First-principles data

LuRu2Si2 in I4/mmm | SevenNet-0 (machine-learned potential) | volume: 16.4 Å³/atom [experiment: volume 16.11 Å³/atom (diffraction)]
Mn6FeNi in Pm-3 | PET-OMat-S (machine-learned potential) | polycrystalline shear modulus in the Voigt-Reuss-Hill approximation: 93.33 GPa | Young's modulus E in the Hill approximation: 223.3 GPa | elastic tensor component C11: 300.2 GPa | elastic tensor component C12: 33.61 GPa | elastic tensor component C44: 73.27 GPa | Poisson's ratio from the Hill-averaged bulk and shear moduli: 0.196
ZrCo2 in Fd-3m | EAM (force field) | volume: 13.9 Å³/atom [experiment: volume 13.89 Å³/atom (diffraction)]
PdNi in P-6m2 | CHGNet 0.3.0 (machine-learned potential) | volume: 13.4 Å³/atom
W3Mo5N8 in P-6m2, at 4 GPa | r2SCAN meta-GGA | dilatation ΔV/V: -1.031 %
germanane (germanium monohydride) in P-3m1, at the lattice parameters of SiH | r²SCAN+rVV10 | K0: 33 GPa
SnSi3O8 in P2/m | PBE0@PBE | calculated direct band gap: 5.834 eV
dialuminum tritelluride in R3 | GGA-PBE | volume: 32.7 Å³/atom
M'-yttrium orthotantalate | AM05 (remark: doubtful: it includes the strain energy of another functional's geometry) | E − E(P-4m2): -212.2 meV/atom
MgVPCl in P4/mmm, (001) biaxial strain, ε∥ = -2.25%, ε⊥ = 0 | LDA (VWN) (remark: doubtful) | density of electronic states g(E) within roughly 0.4 eV on either side of the Fermi level: 0.703 states/eV per atom
GaAlO3 in R3m, biaxially strained by -1.6% in the (11-20) plane | TASK | reciprocal of the direction-averaged inverse hole effective mass: 0.849 m0
ordered Mg0.5Cd0.5S in R-3m, ε_[11-20] = -1.6%, uniaxial | SevenNet-l3i5 (machine-learned potential) | volume: 19.4 Å³/atom
ordered Ga0.75Al0.25N in Pm | optB86b-vdW | effective mass of electrons: 0.21 m0
BaPbRu2O6 in I-42m | MACE-MPA-0 (machine-learned potential) | volume: 13.1 Å³/atom
ordered MgGe0.5Si0.5O3 in R3 | GGA-PBEsol | lowest Γ-point phonon frequency excluding acoustic modes (imaginary reported as negative): 241.6 cm-1 | relative permittivity εr (electronic contribution, averaged over directions): 3.398 | directionally averaged long-wavelength refractive index: 1.843 | optical birefringence (extraordinary minus ordinary): -0.076
ordered Zr0.5Ti0.5Si2 in F222, biaxially strained by +2.4% in the (001) plane | GGA-PBE | lattice parameter a: 5.086 Å | lattice constant b: 8.696 Å | length of lattice vector c: 8.739 Å | ρ: 4.320 g/cm³ | mean NN distance: 2.613 Å | minimum distance from Si to its nearest neighbors: 2.593 Å